Simulation summary

## molybdenum ditelluride, atomically thin sheet, bilayer, 180° twist, Te on top of Te
PBE+D3(BJ) results
ionization potential: 4.8 eV

## HfZrTi$_2$Si$_2$Ge$_2$ in Pm, no. 6, 1/1 superlattice
PET-OMAD-S (machine-learned potential) results
Debye temperature (elastic): 435.5 K

## indium monosulfide, atomically thin sheet, bilayer, 0° twist, S atop In
PBE+D3(BJ) results
interlayer binding energy of the bilayer: 0.286 J/m²

## TaNbCS in Imm2, no. 44
DFT (PBEsol) results
unit cell dimension a: 3.040 Å
cell parameter along the b axis: 3.148 Å
c lattice constant: 10.99 Å
crystallographic density D$_x$: 10.04 g cm⁻³
average distance from each atom to its closest neighbor: 2.317 Å
mean interatomic distance between tantalum and its 6 nearest neighbouring atoms: 2.381 Å

## LaPd$_2$GaSb in Pma2, no. 28, 2/2 superlattice
DFT (PBE) results
N(E) within ~0.4 eV of E$_F$: 0.548 states/eV per atom

## hcp Mg in P63/mmc
LAK results
atomic volume: 22 A^3/atom
lab value: volume 23.79 Å³/atom (diffraction)

## cadmium chloride, atomically thin sheet, two monolayers stacked with a 180° twist, chlorine above cadmium
DFT-LDA results
conduction band minimum below the vacuum level: 4.3 eV

## ordered Zr$_{0.5}$Ti$_{0.5}$ in P$\bar{6}$m2, no. 187, 3/3 superlattice
revPBE results
theoretical band-gap energy: 0.0 eV

## yttrium monochloride, atomically thin sheet, bilayer, 180° twist, Cl on top of Cl
PBE+D3(BJ) results
interlayer binding energy of the bilayer: 0.167 J/m²

## NbPbS$_2$ in P6$_3$/mmc, no. 194
DFT (PBEsol) results
E$_f$: -1.0 eV per atom

## Ba$_3$SrBiSb in Pmmm, no. 47, 2/2 superlattice
r2SCAN meta-GGA results
theoretical band-gap energy: 0.0 eV

## PtPdTe$_2$Se$_2$ in P2, no. 3, 2/2 superlattice
rVV10 results
N(E) within ~0.4 eV of E$_F$: 0.406 states/eV per atom

## VCo3 in I4/mmm
MACE-MPA-0 (machine-learned potential) results
E$_f$: -0.1 eV per atom

## CuPt-ordered Ga2SbAs in R3m
PET-OMat-S (machine-learned potential) results
E$_f$: -0.2 eV per atom

## Mn3Fe3Ge2 in P-6m2
SCAN results
net magnetic moment μ: 1.7 μB per atom

## NaLiTaNbO6 in R3, 1 + 1 superlattice
DFT (PBE) results
harmonic average of the effective mass of holes over crystal directions: 2.478 m0

## YCu2SiGe in I4mm
SevenNet-l3i5 (machine-learned potential) results
Hill shear modulus: 46.67 GPa
modulus of elasticity (Hill average): 122.1 GPa
elastic modulus C$_{11}$: 164.0 GPa
elastic modulus C$_{12}$: 61.43 GPa
elastic modulus C$_{13}$: 84.68 GPa
elastic modulus C$_{33}$: 166.4 GPa

## CsSnICl$_2$ in P4/mmm, no. 123
DFT (PBE) results
elastic modulus C$_{33}$: 40.79 GPa
elastic modulus C$_{44}$: 4.07 GPa
frequency of the highest optical mode at Γ in the computed cell: 71.30 cm^-1

## tungsten disulfide, atomically thin sheet
HSE06 hybrid DFT results
ionization potential: 6.1 eV

## MnCoPt$_2$Pd$_2$Ni$_2$ in Pmmm, no. 47, 1/1 superlattice
DFT (PBEsol) results
crystallographic density D$_x$: 13.27 g cm⁻³
average distance from each atom to its closest neighbor: 2.608 Å
unit cell dimension a: 3.625 Å
cell parameter along the b axis: 3.774 Å
c lattice constant: 7.633 Å
mean interatomic distance between manganese and its 12 nearest neighbouring atoms: 2.662 Å

## Mn$_6$AgZnCN in P4/mmm, no. 123, 2/2 superlattice
DFT (PBEsol) results
atomic volume: 11 A^3/atom

## Zr$_2$GeSiO$_8$ in Pm, no. 6
r2SCAN meta-GGA results
electron effective mass: 0.56 m0

## HfTiGe2Si2 in F222, 1 + 1 superlattice
PET-OMat-S (machine-learned potential) results
bulk modulus: 121 GPa

## Ti4CoNiCu2 in P4mm, 1 + 1 superlattice
DFT (PBE) results
net magnetic moment μ: 0.1 μB per atom

## CrPCl, atomically thin sheet, bilayer, 180° twist, P on top of P
vdW-DF-C09 results
remark: doubtful
ionization potential: 6.3 eV

## LuScPBi in P21/m, 2 + 2 superlattice
DFT (PBEsol) results
crystallographic density D$_x$: 8.336 g cm⁻³
average distance from each atom to its closest neighbor: 2.737 Å
unit cell dimension a: 8.254 Å
cell parameter along the b axis: 3.906 Å
c lattice constant: 11.41 Å
conventional unit cell angle β: 95.13 deg

## Li$_2$SrTaNbO$_7$ in P4/mmm, no. 123, 2/2 superlattice
DFT-LDA results
remark: doubtful: it includes the strain energy of another functional's geometry
E$_f$: -3.1 eV per atom

## Pd$_2$BiSn in P$\bar{6}$m2, no. 187
DFT (PBEsol) results
atomic volume: 21 A^3/atom

## Cr3Si-type Zr$_3$Hg
DFT (PBEsol) results
E$_f$: -0.3 eV per atom

## Sn$_2$Pb$_2$S$_2$SeTe in Pm, no. 6, 4/4 superlattice
PET-OMAD-S (machine-learned potential) results
atomic volume: 28 A^3/atom

## rock-salt CsCl in Fm-3m
r2SCAN meta-GGA results
electron effective mass: 0.42 m0

## ZrSSe, atomically thin sheet, bilayer, 0° twist, S atop Zr
HSEsol results
theoretical band-gap energy: 1.0 eV